DFT results

spinel Mg2SiO4 / r2SCAN+D3(BJ) (remark: without LO-TO splitting) / highest zone-center phonon frequency 842 cm⁻¹ [experiment: highest zone-centre phonon 834 cm⁻¹ (Raman)]
ScZrN2 (P4/mmm) / optB88-vdW (remark: without LO-TO splitting) / highest zone-center phonon frequency 495 cm⁻¹
chalcopyrite AlCuS2, (110) in-plane biaxial strain of +1.5% / HISS (remark: without LO-TO splitting) / highest zone-center phonon frequency 445 cm⁻¹ [experiment: unstrained AlCuS2 (I-42d): highest zone-centre phonon 446 cm⁻¹ (single crystal, 300 K, Raman scattering)]
dolomite-type BaB2SnO6, -1.5% biaxial (0001) strain at constant perpendicular cell length / DFT-PBEsol (remark: without LO-TO splitting) / highest zone-center phonon frequency 1250 cm⁻¹
Zn3Mg2O5 (I4/mmm) / DFT-PBEsol (remark: without LO-TO splitting) / highest zone-center phonon frequency 587 cm⁻¹
NiPt7 (Fm-3m) / DFT (r2SCAN) (remark: without LO-TO splitting) / highest zone-center phonon frequency 205 cm⁻¹
Mo3SSe4Te (Cm), -2.4% biaxial strain in the (100) plane / PET-OMat-S+D3(BJ) (machine-learned potential) (remark: without LO-TO splitting) / highest zone-center phonon frequency 405 cm⁻¹
AgKCsSb (P2_1/m), (001) in-plane biaxial strain of -3.6% / DFT (r2SCAN) (remark: without LO-TO splitting) / highest zone-center phonon frequency 194 cm⁻¹
SiGe (P6_3mc), (10-10) in-plane biaxial strain of -0.5% / Tersoff (force field) (remark: without LO-TO splitting) / highest zone-center phonon frequency 452 cm⁻¹ [experiment: Si0.5Ge0.5 (diamond-type random alloy, Fd-3m): highest zone-centre phonon 490 cm⁻¹ (film, 300 K, Raman scattering)]
ScAs3Se6 (R3m) / HSE06+D3(BJ) (remark: without LO-TO splitting) / highest zone-center phonon frequency 318 cm⁻¹
NaKSe (P4/nmm) / DFT-PBEsol (remark: without LO-TO splitting) / highest zone-center phonon frequency 208 cm⁻¹
TiMo2V (F-43m) / MACE-MPA-0 (machine-learned potential) (remark: without LO-TO splitting) / highest zone-center phonon frequency 266 cm⁻¹
InSrBa (F-43m) / AM05 (remark: without LO-TO splitting) / highest zone-center phonon frequency 92 cm⁻¹
Sn3NiLa2 (Pmm2) / PET-OMat-S (machine-learned potential) (remark: without LO-TO splitting) / highest zone-center phonon frequency 250 cm⁻¹
WIr2Ni (P4/mmm) / PET-OMat-S (machine-learned potential) (remark: without LO-TO splitting) / highest zone-center phonon frequency 192 cm⁻¹
Ca2Zn2SiGe (P-6m2) / DFT (LDA) (remark: without LO-TO splitting) / highest zone-center phonon frequency 323 cm⁻¹